Compound  Symmetry  System  Theory  Remark  Result  expt.
SrBaH4  P4/mmm  -  AM05  -  V/N 19 Å³/atom  -
Mn3O4  F-43m  -  CHGNet 0.3.0 (machine-learned potential)  -  V/N 12 Å³/atom  Mn3O4 (I41/amd): volume = 11.21 Å³/atom (diffraction)
ordered Ta0.5Nb0.5W  C2/m  ordered C2/m structure with 67% unlike-atom pairs  WC  -  average DOS within approximately ±0.4 eV of the Fermi level 0.708 states/eV per atom  -
Ni2In-type Co2Ge  -  -  r2SCAN meta-GGA  -  unit-cell parameter a 3.957 Å; cell parameter along the c axis 4.942 Å; mass density 9.441 g/cm^3; average nearest-neighbour interatomic distance 2.347 Å; shortest Ge–neighbor distance in the first coordination shell 2.285 Å; longest Ge bond length in the first coordination shell 2.597 Å  a = 3.92, c = 5 Å (NiAs type), density = 8.91 g/cm³ (hexagonal)
BiNbO6Pb2  P4/mmm  in the unit cell of Ba2BiNbO6  r2SCAN meta-GGA  -  average DOS within approximately ±0.2 eV of the Fermi level 0.172 states/eV per atom  -
Ta2W3CN4  P3m1  -  PET-OMat-S (machine-learned potential)  without LO-TO splitting  highest optical phonon frequency at Γ 699 1/cm  -
CoNi7Si4  P-3m1  pressure: 5 GPa  rev-vdW-DF2  -  average DOS within approximately ±0.4 eV of the Fermi level 0.558 states/eV per atom  -
Hf2NbSe8Ti  Cmm2  -  r2SCAN meta-GGA  -  mass density 6.363 g/cm^3; average nearest-neighbour interatomic distance 2.538 Å; unit-cell parameter a 8.911 Å; b-axis length 8.983 Å; cell parameter along the c axis 7.365 Å; average Se-site bond length (3 nearest neighbors) 2.607 Å  -
FeMnO6Sb2  Cm  -  PBEsol+U  -  average DOS within approximately ±0.2 eV of the Fermi level 0.180 states/eV per atom; electron spin polarization in an energy window around EF -21.96 %; largest atomic spin magnetic moment 4.335 μB  -
ordered In0.4Ga0.2Al0.4P  R3m  -  GGA-PBEsol  -  C13 42.31 GPa; C33 149.9 GPa; C44 34.89 GPa; Poisson's ratio (Hill) 0.279; Vickers hardness (empirical model) 6.032 GPa; polycrystalline longitudinal elastic wave velocity vl 5.866 km s⁻¹  -
Hg3K2Pb2S8  C2  -  GGA-PBEsol  -  average electron effective mass 0.52 m_0  -
MoNaS3  Pm-3m  pressure: 3 GPa  MACE-MPA-0 (machine-learned potential)  -  lowest Γ-point phonon frequency excluding acoustic modes (imaginary reported as negative) -149.9 1/cm  -
Ba3WSe6  Fm-3m  -  PET-MAD-S 1.6 (machine-learned potential)  without LO-TO splitting  highest optical phonon frequency at Γ 276 1/cm  -
Br4CuNi  -  isolated sheet  GGA-PBEsol  doubtful  net magnetization 0.5 μB per atom  -
CrCoSn2  P2/m  -  MACE-MPA-0 (machine-learned potential)  -  isotropic shear modulus μ (Hill approximation) 51.16 GPa; Young's modulus (Voigt–Reuss–Hill average) 130.9 GPa; Poisson's ratio (Hill) 0.280; polycrystalline longitudinal elastic wave velocity vl 4.583 km s⁻¹; aggregate shear-wave velocity VS 2.534 km s⁻¹; Debye temperature (elastic) 319.9 K  -
ordered In0.5Ga0.5As0.5Sb0.5  Pmm2  -  DFT-LDA  -  V/N 28 Å³/atom  -
hexagonal La2O3  -  -  GGA-PBE  -  compression modulus 114 GPa  bulk modulus = 113 GPa (powder, high-pressure equation of state)
β-N4Si3  P6_3/m  initial structure: P63  HSE06@PBE  -  computed minimum direct band gap 5.955 eV  N4Si3 (cubic spinel, Fd-3m): band gap = 4.8 eV (powder, soft X-ray absorption and emission spectroscopy)
NSSn2  P4/mmm  -  DFT-LDA  -  average DOS within approximately ±0.2 eV of the Fermi level 0.632 states/eV per atom  -
Ag6TeSe5  P3m1  -0.75% uniaxial strain along [0001]  GGA-PBEsol  -  computed energy gap 0.0 eV  -
AsGe2SbSe5  P3m1  -  HSE06@PBE  -  computed minimum direct band gap 0.380 eV  -
SnZrO3  Pm-3m  at 5 GPa  GGA-PBE  -  V/N 14 Å³/atom  -
Co3GeHfSi3Ti  Pm  -  GGA-PBE  -  shortest Hf–neighbor distance in the first coordination shell 2.672 Å; longest Hf bond length in the first coordination shell 3.189 Å  -
PtCoNi2Si2  P3m1  on the lattice of PtPdNi2Si2  GGA-PBE  -  computed energy gap 0.0 eV  -
ordered In0.5Ga0.5Se  P6_3mc  -  r²SCAN+rVV10  doubtful: it includes the strain energy of another functional's geometry  E_f -0.6 eV/atom  -
SSeTa  P-3m1  ordered P-3m1 structure with 10% unlike-atom pairs  PBE+D3(BJ)  -  computed energy gap 0.0 eV  SSeTa (1T, P-3m1): band gap = 0 eV (a metal, no gap)
O4TiV  Cm  biaxial ε∥ = +2.4%, (010) plane  PBEsol+U  -  computed energy gap 1.1 eV  -
ordered Sn0.5Ge0.5Si2N4  Pm  -  HSE03  -  computed minimum direct band gap 4.142 eV  -
AgCrTe2  R3m  biaxial ε∥ = +3%, (0001) plane  HSE06 hybrid DFT  -  largest atomic spin magnetic moment 3.404 μB  -
CoCuNb  Imma  biaxial ε∥ = +0.8%, (001) plane  r2SCAN meta-GGA  -  computed energy gap 0.0 eV  -
rock-salt CTi  -  -  LAK  -  compression modulus 258 GPa  bulk modulus = 242 GPa (rock-salt)
rock-salt PbTe  Fm-3m  +1% biaxial strain in the (001) plane  SevenNet-0 (machine-learned potential)  -  V/N 36 Å³/atom  unstrained PbTe (Fm-3m): volume = 33.90 Å³/atom (diffraction)